DFT results

crystal	space group	system	theory	volume [Å³/atom]	observed
TiSiO4	R-3m	-	SevenNet-l3i5+D3(BJ) (machine-learned potential)	20	-
CdSiSbCl	P3m1	-	LDA	27	-
LuScTa2O8	P2	-0.8% isotropic strain within the (001) plane	MACE-MPA-0 (machine-learned potential)	12	-
CuBiS2	Amm2	-	PBEsol	20	CuBiS2 (Pnma): volume 21.85 Å³/atom (diffraction)
Pb2GeSSe2	Immm	-	PBEsol	25	-
LaScSi2O7	C2	-3% isotropic strain within the (001) plane	PET-MAD-S 1.6 (machine-learned potential)	12	-
BaPbTi2O6	I4mm	+0.8% isotropic strain within the (001) plane	PET-OMat-S+D3(BJ) (machine-learned potential)	13	-
Pb2ZrTiO6	Imm2	-	PBE	14	-
Mo4Se7Te	Pm	+4.5% isotropic strain within the (001) plane	PBE+D3(BJ)	22	-
Ga3AsSb2	I-4m2	under uniaxial strain of +1.2% in the [001] direction	MACE-MPA-0+D3(BJ) (machine-learned potential)	27	-
MoFe2Al	I4/mmm	+1.5% isotropic strain within the (001) plane	EAM (force field)	14	-
Ge5SSeTe3	Cm	-	r2SCAN	26	-
Al2PBi	R3m	-	PBE	26	-
Sr2HfSnS6	P4/mmm	at 2.5 GPa	PBE	24	-
LiRuN	P63mc	+2.4% isotropic strain within the (0001) plane	SevenNet-0 (machine-learned potential)	13	-
epsilon-Ti2N	-	under uniaxial strain of -1.5% in the [100] direction	GFN1-xTB (tight binding)	12	unstrained Ti2N (P42/mnm): volume 12.37 Å³/atom (diffraction)
ScAlN2	P4/mmm	-	PBE	10	-
Hf2SnSiO8	I-4m2	+1.5% biaxial strain in the (001) plane	LAK	12	-
Sc2Ge2Te5	P-3m1	+0.8% isotropic strain within the (10-10) plane	LDA	27	-
TaWN2	P-6m2	-	PBEsol	10	-
graphite (C)	P63/mmc	-	rVV10	9	volume 8.82 Å³/atom (diffraction)
Ba2ZrTiO6	Fm-3m	-2% isotropic strain within the (001) plane	r2SCAN	13	-
orthorhombic Ca3Mn2O7	Cmc21	-	r2SCAN	11	volume 11.10 Å³/atom (298 K, diffraction)
MnFeCo6	P4/mmm	-	PBEsol	10	-